Simulation summary

At the PBE level, W3TaN4 (space group Amm2) shows a volume of 10.5 Å³/atom.
According to vdW-DF-C09, SnMgO2 (space group Imma) (+3% biaxial strain in the (001) plane) has a theoretical band gap of 1.38 eV.
According to PBEsol, ordered BaZr0.5Hf0.5O3 (space group P4/mmm) has a density of 7.319 g/cm³, a mean distance to the nearest neighbour of 2.253 Å, a lattice constant a of 4.172 Å, a lattice constant c of 8.347 Å and a mean distance from the Hf site to its 4 nearest neighbours of 2.079 Å.
At the PBE+D3(BJ) level, InBPSb (space group Pmm2) (remark: doubtful: it includes the strain energy of another functional's geometry) shows a formation energy of 0.19 eV/atom.
According to GFN1-xTB (tight binding), ordered Si0.5Ge0.25Sn0.25 (space group R3m) (ε_[11-20] = -0.5%, uniaxial) has a volume of 24.5 Å³/atom.
At the vdW-DF-C09 level, HfTi2CN2 (space group Immm) (under 8 GPa) shows a density of states within about 0.2 eV of the Fermi level of 0.320 states/eV per atom.
At the GFN1-xTB (tight binding) level, an atomically thin sheet of ordered WSe1.5S0.5 shows an electron effective mass of 0.46 m_e.
According to PET-OMAD-S (machine-learned potential), TaAgCs2S4 (space group Fddd) has a volume of 31.5 Å³/atom. As measured, it has a volume of 32.40 Å³/atom (diffraction).
At the PBEsol level, strontium titanium oxide (space group P63/mmc) (+1.2% isotropic strain within the (0001) plane) shows a theoretical band gap of 1.76 eV. When unstrained SrTiO3 (cubic perovskite) is measured, the band gap is 3.3 eV (stated as direct at zone centre).
At the GFN1-xTB (tight binding) level, ordered In0.25Ga0.5Al0.25As (space group R3m) shows a volume of 23.8 Å³/atom.
According to LDA, Ta2VN3 (space group R32) (remark: doubtful) has a density of states within about 0.2 eV of the Fermi level of 0.068 states/eV per atom.
According to PBE, Ru2Pb2N3F3 (space group Fmm2) (remark: doubtful) has a mean distance to the nearest neighbour of 2.107 Å, a lattice constant a of 7.557 Å, a lattice constant b of 13.15 Å and a mean distance from the Pb site to its 2 nearest neighbours of 2.488 Å.